Computed values

Crystal, Space group, Method, Result, lab value
HgBaCsF₆, Imma, r²SCAN shifted to the HSE06 gap, refractive index na at 589 nm 1.97; refractive index for 589 nm light polarised parallel to the b-axis 1.49; nc(589 nm) 2.12, -
C₂H₈NO₆P, P2₁/c, r²SCAN+rVV10 shifted to the HSE06 gap, n∞ 1.52; high-frequency relative permittivity 2.33; 589 nm refractive index 1.54; optical birefringence (λ → ∞) 0.067; birefringence at 589 nm 0.070; Abbe coefficient 77, -
In₂Y₆ON, Fm3̄m, r²SCAN, bare intraband plasma frequency ħω_p 3.25 eV; lowest plasmon energy 0.72 eV; width of the transparent region above the plasmon frequency 0.00 eV; Q_LSP (−ε′/ε″) at 633 nm 0.12; percentage of solar radiation absorbed by an opaque slab 50 %; daylight transmission at 10 nm thickness 24 %, -
Zn₃Pd₄Sr₂Ge, P4̄m2, r²SCAN, compression modulus 84 GPa, -
MoRaF₅, P2₁2₁2₁, r²SCAN+U, magnetic moment per atom 0.00 μB/atom, -
Nb2RuSi2, P4/mbm, r²SCAN, R(450 nm) 55 %; R(550 nm) 53 %; R(633 nm) 52 %; R(650 nm) 52 %, -
Al₃V₂Sc₄C₃, C2/c, r²SCAN, n(Sc 3d) per atom summed over filled states 1.8; band center ε_3d − EF of occupied Sc states -2.16 eV; n(V 3d) per atom summed over filled states 3.8; band center ε_3d − EF of occupied V states -2.23 eV; n(Al 3p) per atom summed over filled states 2.4; band center ε_3p − EF of occupied Al states -2.45 eV, -
C₄N₄S₃, Pbcn, r²SCAN+rVV10, mean atomic volume 15.4 Å³ per atom, "volume 16.31 Å³/atom (293 K, diffraction)"
Bi₂La₅Sb₂, Cmce, r²SCAN+rVV10, electronic DOS at the Fermi energy 0.88 per eV per atom, -
Pd4AgAu, P2/c, r²SCAN, mean atomic volume 15.8 Å³ per atom, -
RuTlF₅, C2/c, r²SCAN, average electron effective mass 15.00 mₑ, -
C₁₆H₁₁F₃O, P1̄, r²SCAN+rVV10, average electron effective mass 8.60 mₑ, -